orthorhombic ordered Sn₀.₁₂₅Si₀.₈₇₅ in Pmm2 (under an applied pressure of 2 GPa) was studied in DFT-PBEsol, where its lattice constant a equals 3.903 angstrom, its unit-cell parameter b equals 7.825 angstrom, its c equals 5.522 angstrom, its ρ equals 3.105 g/cm3 and its average nearest-neighbor distance ⟨dNN⟩ equals 2.361 angstrom. cubic Mg₃TiNi₂ in Fd3̄m was studied in DFT-PBE, where its lattice constant a equals 11.61 angstrom. In the lab, it shows a = 11.618 Å (X-ray powder diffraction). Within PBE+D3(BJ), monoclinic WCrO₆ in Pm is found to have a lattice constant a of 3.922 angstrom, a unit-cell parameter b of 6.452 angstrom, a c of 5.076 angstrom, a ρ of 4.620 g/cm3, an average nearest-neighbor distance ⟨dNN⟩ of 1.689 angstrom and a β (conventional cell) of 111.8 °. B2 CoAl in Pm3̄m (under an applied pressure of 12 GPa) was studied in DFT-PBEsol, where its lattice constant a equals 2.771 angstrom, its ρ equals 6.703 g/cm3, its average nearest-neighbor distance ⟨dNN⟩ equals 2.400 angstrom, its shortest Al–neighbor distance in the first coordination shell equals 2.400 angstrom, its longest center-to-vertex distance in the Al coordination polyhedron equals 2.400 angstrom and its change in cell volume equals -5.354 %. Experiment gives CoAl (Pm-3m) at ambient pressure a density of 6.04 g/cm³ (given as specific gravity). Experiment gives CoAl (β, B2, CsCl type, Pm-3m) at ambient pressure a = 2.88 Å (phase in Co-Al-W alloys). NbBi in I41md (-1.6% biaxial strain in the (001) plane) was studied in DFT-PBE, where its lattice constant a equals 3.793 angstrom, its c equals 12.84 angstrom, its ρ equals 10.86 g/cm3, its average nearest-neighbor distance ⟨dNN⟩ equals 2.877 angstrom, its shortest Nb–neighbor distance in the first coordination shell equals 2.877 angstrom and its longest center-to-vertex distance in the Nb coordination polyhedron equals 2.881 angstrom. Within DFT-r2SCAN, monoclinic SnSi₅C₃Ge₃ in Cm is found to have a lattice constant a of 19.71 angstrom, a unit-cell parameter b of 3.137 angstrom, a c of 6.177 angstrom, a ρ of 4.471 g/cm3, an average nearest-neighbor distance ⟨dNN⟩ of 2.045 angstrom and a β (conventional cell) of 93.94 °. Within DFT-PBEsol, monoclinic Sc₂InGaAl₂N₆ in C2 (C2-ordered, unlike-pair fraction 57%) is found to have a lattice constant a of 5.337 angstrom, a unit-cell parameter b of 9.278 angstrom, a c of 5.290 angstrom, a ρ of 5.572 g/cm3 and an average nearest-neighbor distance ⟨dNN⟩ of 2.085 angstrom. orthorhombic TiNbO₄ in Pmn2₁ was studied in DFT-PBEsol, where its lattice constant a equals 2.946 angstrom, its unit-cell parameter b equals 9.469 angstrom, its c equals 4.736 angstrom, its ρ equals 5.146 g/cm3, its average nearest-neighbor distance ⟨dNN⟩ equals 1.971 angstrom and its shortest O–neighbor distance in the first coordination shell equals 1.927 angstrom. Within DFT-PBEsol, rhombohedral CuAlC₂O₆ in R3̄ (+1.5% (0001) biaxial strain) is found to have a lattice constant a of 4.643 angstrom, a c of 14.70 angstrom, a ρ of 3.823 g/cm3, an average nearest-neighbor distance ⟨dNN⟩ of 1.452 angstrom, a shortest Cu–neighbor distance in the first coordination shell of 2.269 angstrom and a longest center-to-vertex distance in the Cu coordination polyhedron of 2.269 angstrom. Within DFT-r2SCAN, trigonal ZnS in P3m1 (+0.8% uniaxial deformation along [11̄00]) is found to have a lattice constant a of 3.829 angstrom, a c of 31.07 angstrom, a ρ of 4.123 g/cm3, an average nearest-neighbor distance ⟨dNN⟩ of 2.334 angstrom, a shortest S–neighbor distance in the first coordination shell of 2.333 angstrom and a longest center-to-vertex distance in the S coordination polyhedron of 2.341 angstrom. In the lab, unstrained ZnS (phase not stated) shows a density of 4.1 g/cm³ (Ag-activated, small amount). monoclinic NiAsSe₃ in C2/m was studied in rev-vdW-DF2, where its lattice constant a equals 6.567 angstrom, its unit-cell parameter b equals 11.06 angstrom, its c equals 6.123 angstrom, its ρ equals 5.883 g/cm3, its average nearest-neighbor distance ⟨dNN⟩ equals 2.441 angstrom and its β (conventional cell) equals 109.9 °. monoclinic ordered Sc₀.₅Al₀.₅N in C2/m (+0.8% (010) biaxial strain) was studied in DFT-PBE, where its lattice constant a equals 15.98 angstrom, its unit-cell parameter b equals 3.042 angstrom, its c equals 5.361 angstrom, its ρ equals 4.043 g/cm3, its average nearest-neighbor distance ⟨dNN⟩ equals 2.123 angstrom and its shortest N–neighbor distance in the first coordination shell equals 2.057 angstrom. Within DFT-PBEsol, cubic ScSb in Fm3̄m (under an applied pressure of 16 GPa) is found to have a lattice constant a of 5.501 angstrom, a ρ of 6.654 g/cm3, an average nearest-neighbor distance ⟨dNN⟩ of 2.750 angstrom and a mean Sb-site bond distance (CN = 6) of 2.750 angstrom. Within DFT-PBEsol, alpha-GeTe in R3m is found to have a lattice constant a of 4.163 angstrom, a c of 10.47 angstrom, a ρ of 6.350 g/cm3, an average nearest-neighbor distance ⟨dNN⟩ of 2.833 angstrom, a shortest Ge–neighbor distance in the first coordination shell of 2.833 angstrom and a longest center-to-vertex distance in the Ge coordination polyhedron of 3.120 angstrom. Experimentally, it has a = 4.162, c = 10.672 Å (polycrystal, 295 K, XRD) and a density of 6.19 g/cm³ (rhombohedral). Within DFT-PBE, tetragonal ordered Cd₀.₂Zn₀.₈Se in I4̄m2 (+1.6% uniaxial deformation along [110]) is found to have a lattice constant a of 4.133 angstrom, a c of 29.12 angstrom, a ρ of 5.136 g/cm3, an average nearest-neighbor distance ⟨dNN⟩ of 2.512 angstrom, a shortest Cd–neighbor distance in the first coordination shell of 2.661 angstrom and a longest center-to-vertex distance in the Cd coordination polyhedron of 2.661 angstrom. Within rev-vdW-DF2, 2H-MoTe₂ in P6₃/mmc is found to have a lattice constant a of 3.534 angstrom, a c of 14.06 angstrom, a ρ of 7.667 g/cm3, an average nearest-neighbor distance ⟨dNN⟩ of 2.731 angstrom, a shortest Te–neighbor distance in the first coordination shell of 2.731 angstrom and a longest center-to-vertex distance in the Te coordination polyhedron of 2.731 angstrom. When it is measured, a = 3.52, c = 13.91 Å (single crystal, 100 K, single-crystal X-ray diffraction) and the density is 7.7 g/cm³.